Computed values

[SOGGA] VW3S4Te4 (Pm, No. 6): computed E_gap = 0.00 eV
[vdW-DF3-opt1] MgRuIn (Amm2, No. 38): formation energy = -0.05 eV/atom
[MACE-MPA-0 (machine-learned potential)] Mg5Cu3 (Cmmm, No. 65): polycrystalline shear modulus in the Voigt-Reuss-Hill approximation = 24.22 GPa, Young's modulus (Voigt–Reuss–Hill average) = 63.15 GPa, Poisson's ratio νH in the Hill approximation = 0.304, longitudinal wave velocity of the polycrystalline aggregate = 4.772 km/s, transverse sound velocity vt of the polycrystalline aggregate = 2.534 km/s, Debye temperature ΘD from the average sound velocity = 326.7 K
[rev-vdW-DF2] CdGe2Br6 (C2/m, No. 12) (remark: doubtful): electron effective mass m* = 0.66 mₑ
[GGA-PBEsol] Gd2S3-type Y2O3 (Pnma), -0.8% biaxial strain in the (001) plane: electron effective mass m* = 0.61 mₑ
[TM] Th3P4-type La3S4 (remark: doubtful: it includes the strain energy of another functional's geometry): formation energy = -2.34 eV/atom [measured: formation enthalpy -401 kcal/mol (298 K)]
[GGA-PBEsol] CoNiAgCu (Pmm2, No. 25): magnetocrystalline anisotropy per atom (positive favours an easy axis over an easy plane) = 0.062 meV/atom, Ku = 0.815 MJ/m³, local orbital moment on the most magnetic species = 0.120 μ_B, Poisson's ratio νH in the Hill approximation = 0.349, longitudinal wave velocity of the polycrystalline aggregate = 5.037 km/s, transverse sound velocity vt of the polycrystalline aggregate = 2.425 km/s
[r²SCAN+rVV10] Pb2SnTiO6 (Fm-3m, No. 225): directionally averaged hole effective mass (harmonic mean) = 0.554 mₑ
[HSE06] Zr6ZnBi2 (P-62m, No. 189): computed E_gap = 0.00 eV
[HSEsol] FeNi5 (P4/mmm, No. 123): net magnetic moment μ = 1.11 μB/atom
[GGA-PBEsol] InAl4Sb4As (I-4) (remark: doubtful): εs = 14.3
[WC] CaNiO2 (P4/mmm, No. 123): maximum local spin moment = 1.378 μ_B
[HSE06] MgPd5Hg2 (I4/mmm, No. 139): formation energy = -0.51 eV/atom
[OFR2] La4Al3In (C2/m): N(E) within ~0.2 eV of EF = 0.551 states/eV per atom
[r²SCAN+D3(BJ)] ordered Ga0.875Al0.125Se0.625S0.375 (P3m1, No. 156), +2.25% biaxial strain in the (0001) plane, other dimensions held: strain energy = 9.283 meV/atom, average of the two in-plane principal stresses (tension taken as positive) = 2.843 GPa
[PBEsol+D3(BJ)] SiCl4 (I-43m): computed direct band gap = 6.326 eV
[GGA-PBEsol] rock-salt ZrC (Fm-3m): computed E_gap = 0.00 eV
[SevenNet-l3i5+D3(BJ) (machine-learned potential)] La6SiC2I6 (C2/m): volume per atom = 32.2 A^3/atom
[GGA-PBEsol] K2PdSe2 (Cmc2_1, No. 36): lowest zone-center optical phonon frequency (negative if imaginary) = 18.66 cm^-1, mean high-frequency relative permittivity = 6.464, polarization-averaged long-wavelength refractive index = 2.542
[LDA] Nb5Ag3 (C2/m, No. 12): N(E) within ~0.2 eV of EF = 0.871 states/eV per atom
[PET-MAD-S 1.6+D3(BJ) (machine-learned potential)] ordered Ga0.75Al0.25Se0.75S0.25 (P3m1, No. 156): polycrystalline shear modulus in the Voigt-Reuss-Hill approximation = 21.12 GPa, Young's modulus (Voigt–Reuss–Hill average) = 52.87 GPa, elastic stiffness coefficient c11 = 105.0 GPa, elastic stiffness coefficient c12 = 29.12 GPa, elastic stiffness coefficient c13 = 10.45 GPa, elastic stiffness coefficient c33 = 44.29 GPa
[AM05] MoIr3Al2 (P4/mmm, No. 123): N(E) within ~0.2 eV of EF = 0.293 states/eV per atom
[AM05] TiCo7 (P-6m2) (remark: doubtful): N(E) within ~0.2 eV of EF = 1.125 states/eV per atom, DOS spin polarization near EF = -60.53 %, maximum local spin moment = 1.506 μ_B
[HSEsol] TaSe5 (Cmcm): computed E_gap = 0.00 eV
[r²SCAN+D3(BJ)-ATM] CH3N3O2S (P-1, No. 2): volume per atom = 11.2 A^3/atom [measured: volume 11.45 Å³/atom (120 K, diffraction)]
[rev-vdW-DF2] PtNiF2 (R-3m, No. 166), +3.6% biaxial strain in the (0001) plane: N(E) within ~0.2 eV of EF = 0.898 states/eV per atom, mean magnitude of the group velocity on the Fermi surface = 2.227 10⁵ m/s, DOS spin polarization near EF = -7.50 %, maximum local spin moment = 1.613 μ_B, strain energy = 20.54 meV/atom, average of the two in-plane principal stresses (tension taken as positive) = 6.171 GPa
[PBE0] zinc-blende CdS, +3% uniaxial strain along [110]: computed direct band gap = 2.536 eV [measured: unstrained CdS (sphalerite, F-43m): band gap 2.42 eV (298 K)]
[HSE06] YSeH (P-6m2): computed E_gap = 2.31 eV
[HSE06] Co3Rh5 (P4/mmm, No. 123), on the lattice of Co3Pd5: computed E_gap = 0.00 eV
[HSE06] Fe5Al3 (Im-3m, No. 229), +2% biaxial strain in the (001) plane: net magnetic moment μ = 1.61 μB/atom
[PET-MAD-S 1.6 (machine-learned potential)] ordered Ga0.625Al0.375As (R3m, No. 160), -0.5% uniaxial strain along [11-20]: volume per atom = 22.8 A^3/atom
[r²SCAN+rVV10] Pb2CdBr6 (P-31m, No. 162), -1.5% uniaxial strain along [11-20]: unit-cell edge length c = 6.368 Å, density = 5.584 g cm⁻³, ⟨dNN⟩ = 2.854 Å, shortest Br nearest-neighbour distance = 2.801 Å, maximum first-shell bond length around bromine = 3.040 Å, average strain perpendicular to the loading direction = 0.514 %